compound & symmetry & case & method & remark & result & expt. \\
\hline
HfRuTiN$_{3}$ & Imm2 & - & r²SCAN & doubtful: it includes the strain energy of another functional's geometry & formation energy -1.20 eV/atom & - \\
LuScO$_{3}$ & R3m & -1.5% uniaxial strain along [0001] & PET-OMat-S (machine-learned potential) & - & energy relative to the unstrained structure 1.457 meV/atom; uniaxial tensile stress (negative in compression) -2.336 GPa & - \\
rock salt CdSe & - & - & rev-vdW-DF2 & doubtful & density of electronic states g(E) within roughly 0.4 eV on either side of the Fermi level 0.192 states/eV per atom & - \\
K$_{3}$SbS$_{4}$ & I$\bar{4}$3m & - & SCAN & - & formation energy -1.06 eV/atom & - \\
Mn$_{3}$Co$_{3}$Pt$_{2}$ & P4mm & -2.4% uniaxial strain along [110] & LDA & not the ground state & total magnetic moment per atom 1.92 μ_B/atom & - \\
CoAg$_{2}$Al$_{3}$ & P3m1 & spins alternating (10-10) planes & GGA-PBEsol & - & density of electronic states g(E) within roughly 0.4 eV on either side of the Fermi level 0.592 states/eV per atom; largest on-site spin moment 0.000 μB; E − E(FM start) 23.99 meV per Co atom & - \\
Ta3NbC4 & C2/m & +3% biaxial strain in the (001) plane & r²SCAN & - & longest center-to-vertex distance in the Ta coordination polyhedron 2.288 angstrom; out-of-plane strain ε$_{⊥}$ for the (001) orientation -1.581 % & - \\
3R-NbSe$_{2}$ & - & -3% biaxial strain in the (0001) plane & PBE+D3(BJ) & - & a 3.314 angstrom; cell parameter along the c axis 18.77 angstrom; density 7.002 g/cc; average nearest-neighbor distance ⟨d$_{NN}$⟩ 2.571 angstrom; shortest center-to-vertex distance in the Nb coordination polyhedron 2.570 angstrom; longest center-to-vertex distance in the Nb coordination polyhedron 2.574 angstrom & unstrained NbSe2 (2H, P63/mmc): density 6.3 g/cm³; unstrained NbSe2 (3R, R3m): a = 3.45, c = 18.88 Å (phase reported at Nb excess x about 0.11) \\
MoCrS$_{4}$ & P$\bar{6}$m2 & +1.2% biaxial strain in the (0001) plane & PBE+D3(BJ) & - & energy relative to the unstrained structure 3.944 meV/atom; average in-plane normal stress (+ tensile, − compressive) 3.137 GPa & - \\
ordered TiSi$_{0.5}$Ge$_{0.5}$ & Pmmm & at 5 GPa & LDA & - & V/N 13.9 Å^3/atom & - \\
GeSi2 & Cm & +0.75% uniaxial strain along [001] & GFN1-xTB (tight binding) & doubtful: the gap is so narrow that the bands may be inverted & conduction-band effective mass 0.31 mₑ & - \\
CaC2-type LuC$_{2}$ & I4/mmm & - & GGA-PBEsol & - & V/N 12.3 Å^3/atom & - \\
Ge5Si3 & P3m1 & +1% biaxial strain in the (0001) plane & GGA-PBE & doubtful: the gap is so narrow that the bands may be inverted & hole conductivity effective mass (directional harmonic mean) 0.087 mₑ & - \\
Ta3Mo3N4 & P4mm & +2.25% shear strain between [110] and [001] & GGA-PBE & - & average nearest-neighbor distance ⟨d$_{NN}$⟩ 2.174 angstrom; shortest center-to-vertex distance in the Ta coordination polyhedron 2.175 angstrom; longest center-to-vertex distance in the Ta coordination polyhedron 2.284 angstrom & - \\
Zr2WTiSi4 & Pm & -1.6% uniaxial strain along [100] & RPBE & - & density of electronic states g(E) within roughly 0.2 eV on either side of the Fermi level 0.552 states/eV per atom & - \\
SbI$_{3}$Cl$_{8}$ & P$\bar{1}$ & +1% uniaxial strain along [100] & PBE+D3 & doubtful & hole conductivity effective mass (directional harmonic mean) 3.536 mₑ & - \\
tetragonal Nb$_{4}$N$_{3}$ & - & +2% biaxial strain in the (001) plane & SevenNet-0 (machine-learned potential) & - & V/N 12.5 Å^3/atom & - \\
In2AlGaSe6 & R3 & - & GGA-PBE & - & density 5.512 g/cc; average nearest-neighbor distance ⟨d$_{NN}$⟩ 2.583 angstrom; a 6.775 angstrom; cell parameter along the c axis 18.19 angstrom; average distance from the Se site to its 4 nearest neighbors 2.717 angstrom & - \\
SrTiO$_{3}$ & P4/mbm & +0.8% biaxial strain in the (110) plane & PET-OMAD-S+D3(BJ) (machine-learned potential) & - & energy relative to the unstrained structure 1.799 meV/atom; average in-plane normal stress (+ tensile, − compressive) 3.049 GPa & - \\
α-Sn & Fd$\bar{3}$m & at 3 GPa & WC & - & V/N 32.7 Å^3/atom & Sn (Fd-3m) at ambient pressure: volume 34.19 Å³/atom (diffraction) \\
WTiSe$_{3}$Te & - & sheet & GGA-PBE & doubtful & work function φ 5.45 eV & - \\
Al$_{2}$NP & P3m1 & - & r²SCAN & - & V/N 14.9 Å^3/atom & - \\
Pb3C2Ge & P3m1 & +4.5% uniaxial strain along [0001], other dimensions held & r2SCAN+rVV10 & - & density of electronic states g(E) within roughly 0.2 eV on either side of the Fermi level 0.269 states/eV per atom & - \\
CdSn$_{3}$S$_{2}$Se$_{2}$ & R$\bar{3}$m & -1% biaxial strain in the (0001) plane & LDA & - & energy relative to the unstrained structure 1.551 meV/atom; average in-plane normal stress (+ tensile, − compressive) -0.853 GPa & - \\
Sc$_{3}$BPb & Pm$\bar{3}$m & +3% shear strain between [110] and [001] & WC & - & density of electronic states g(E) within roughly 0.2 eV on either side of the Fermi level 0.277 states/eV per atom & - \\
NiMn & Amm2 & - & GGA-PBEsol & - & a 4.012 angstrom; cell length b 2.508 angstrom; cell parameter along the c axis 4.267 angstrom; density 8.790 g/cc; average nearest-neighbor distance ⟨d$_{NN}$⟩ 2.463 angstrom; shortest center-to-vertex distance in the Mn coordination polyhedron 2.463 angstrom & - \\
W3MoO12 & I4mm & - & RPBE & - & V/N 15.0 Å^3/atom & - \\
CdHgPBr & Pmm2 & +1.5% uniaxial strain along [010] & GGA-PBEsol & - & a 4.436 angstrom; cell length b 4.521 angstrom; cell parameter along the c axis 5.840 angstrom; density 6.008 g/cc; average nearest-neighbor distance ⟨d$_{NN}$⟩ 2.542 angstrom; shortest center-to-vertex distance in the Br coordination polyhedron 2.792 angstrom & - \\
ordered In$_{0.375}$Ga$_{0.625}$Te$_{0.375}$Se$_{0.625}$ & P3m1 & -1.5% biaxial strain in the (0001) plane & PBE+D3(BJ) & - & energy relative to the unstrained structure 3.623 meV/atom; average in-plane normal stress (+ tensile, − compressive) -1.346 GPa & - \\
Ag$_{3}$Zn$_{3}$Ge$_{2}$ & Pmm2 & +2.4% biaxial strain in the (001) plane & PET-OMAD-S (machine-learned potential) & - & V/N 16.4 Å^3/atom & - \\
SrZrO$_{3}$ & Imma & - & HSE06@PBE & - & calculated minimum direct band gap 5.649 eV & - \\
Ga$_{6}$AlP$_{2}$As$_{5}$ & R3m & - & r²SCAN & - & conduction-band effective mass 0.10 mₑ & - \\